## o-PRuZr, As substituting for P, doped with 25% arsenic
DFT-PBE results
density of states N(E) averaged over approximately E$_{F}$ ± 0.4 eV: 0.560 states/eV per atom

## Ge2SeS [Pm]
DFT-HSE06 results
remark: doubtful: it includes the strain energy of another functional's geometry
alloy formation enthalpy from the R3m parent compounds GeS and GeSe: 2.975 meV/atom

## rhombohedral AlO$_{3}$Y [#155], neutral O vacancy (next to 2 Al and 2 Y), 40-atom supercell, referenced to the pure elements
DFT-r2SCAN results
formation energy: 6.97 eV

## monoclinic AlN$_{2}$Sc [#8]
DFT-PBEsol results
mean electronic dielectric constant ε$_{∞}$: 6.010
orientationally averaged refractive index in the long-wavelength limit: 2.451

## (11$\bar{2}$0)-oriented alpha-GaLiO$_{2}$ surface, 8.7 Å thick film
HSE06@PBE results
calculated minimum vertical band gap: 4.293 eV
experimental value: bulk GaLiO2 (orthorhombic, Pna21): band gap = 5.6 eV

## (010)-oriented monoclinic Al$_{3}$Ga$_{2}$ surface [#12], 5.9 Å thick film
DFT-r2SCAN results
remark: doubtful
density of states N(E) averaged over approximately E$_{F}$ ± 0.2 eV: 0.338 states/eV per atom

## rhombohedral InSe [#160], sheet, 3 layers thick
DFT-HSE06 results
calculated minimum vertical band gap: 1.576 eV
experimental value: bulk InSe (rhombohedral, R3m): smallest direct gap = 1.35 eV

## C54 Si$_{2}$Ti [#70]
DFT-PBE results
lattice parameter a: 4.806 angstrom
lattice parameter b: 8.267 angstrom
cell length c: 8.557 angstrom
experimental value: a = 4.8, b = 8.268, c = 8.552 Å (diffraction, on the paper's own axes)

## ScVSn2 [Pmn21], (100) surface, 6.4 Å film
DFT-r2SCAN results
density of states N(E) averaged over approximately E$_{F}$ ± 0.2 eV: 0.639 states/eV per atom

## Sc4AlN5 [Immm], (010) surface, 8.9 Å film
HSEsol results
calculated minimum vertical band gap: 1.387 eV

## WC-type NTa, neutral H interstitial, supercell of 36 atoms
DFT-PBEsol results
density of states N(E) averaged over approximately E$_{F}$ ± 0.4 eV: 0.080 states/eV per atom

## (100)-oriented orthorhombic CGeSi$_{2}$ surface [#31], 4.9 Å thick film
SevenNet-0 (machine-learned potential) results
surface energy γ: 0.84 J/m2

## tetragonal AlBLi$_{2}$S$_{4}$ [#82]
DFT-PBE results
formation energy per atom: -1.03 eV atom⁻¹

## tetragonal AlAs$_{3}$In$_{2}$ [#119], neutral In self-interstitial, 30-atom supercell, referenced to the pure elements
SevenNet-0 (machine-learned potential) results
formation energy: 2.11 eV

## Bi$_{4}$SeTe$_{5}$, sheet
DFT-PBE results
ionisation energy: 5.33 eV

## (010)-oriented orthorhombic Ge$_{4}$NbTi surface [#38], 7.4 Å thick film
DFT-PBE results
density of states N(E) averaged over approximately E$_{F}$ ± 0.2 eV: 0.515 states/eV per atom